crystal & symmetry & system & experiment & functional & result \\
\hline
VPd$_2$Ag & No. 123 & (110)-oriented surface, film 7.8 angstroms in thickness & - & HSE06 hybrid DFT & work function φ 4.5 eV \\
Be$_2$Zn$_3$S$_3$Se$_2$ & No. 160 & neutral sulfur vacancy defect (next to 1 Be and 3 Zn), 40-atom supercell, elemental reference states & - & GGA-PBEsol & defect formation energy 3.8 eV \\
ordered Ta$_{0.2}$Nb$_{0.8}$ & No. 87 & (001)-oriented surface, film 6.5 angstroms in thickness & - & HSE06 hybrid DFT & electronic DOS in a window of about ±0.2 eV centered on the Fermi energy 1.104 states/eV per atom \\
SnZrBr$_6$ & No. 12 & nanosheet, layer count 1 & - & rVV10 & ionization energy 6.5 eV \\
Li$_3$Ag$_2$Cu & No. 38 & - & - & PET-MAD-S 1.6 (machine-learned potential) & Voigt–Reuss–Hill shear modulus 22.11 GPa; Young's modulus (Voigt–Reuss–Hill average) 57.35 GPa; maximum zone-centre phonon frequency ω$_{max}$ of the modelled cell 383.1 1/cm; ν$_{VRH}$ 0.297; aggregate compressional wave velocity V$_P$ 3.720 km/s; polycrystalline transverse sound velocity 1.998 km/s \\
orthorhombic AgAlO$_2$ & - & gold atom occupying a silver lattice site, on 1 of 8 sublattice sites & undoped AgAlO2 (Pna21): band gap 2.95 eV (powder) & r²SCANh & calculated max. energy gap near E$_F$ 2.185 eV; calculated electronic gap between occupied and empty levels 2.185 eV \\
Pt$_5$Ni$_4$ & No. 139 & (110)-oriented surface, film 11.3 angstroms in thickness & - & PET-OMat-S (machine-learned potential) & surface formation energy 2.0 J m-2 \\
ordered HfZrMo$_{0.25}$W$_{0.75}$Ir & No. 215 & - & - & HSE06 hybrid DFT & electronic DOS in a window of about ±0.4 eV centered on the Fermi energy 0.694 states/eV per atom; excess enthalpy over a mechanical mixture of F-43m HfZrMoIr and F-43m HfZrWIr -0.638 meV atom⁻¹ \\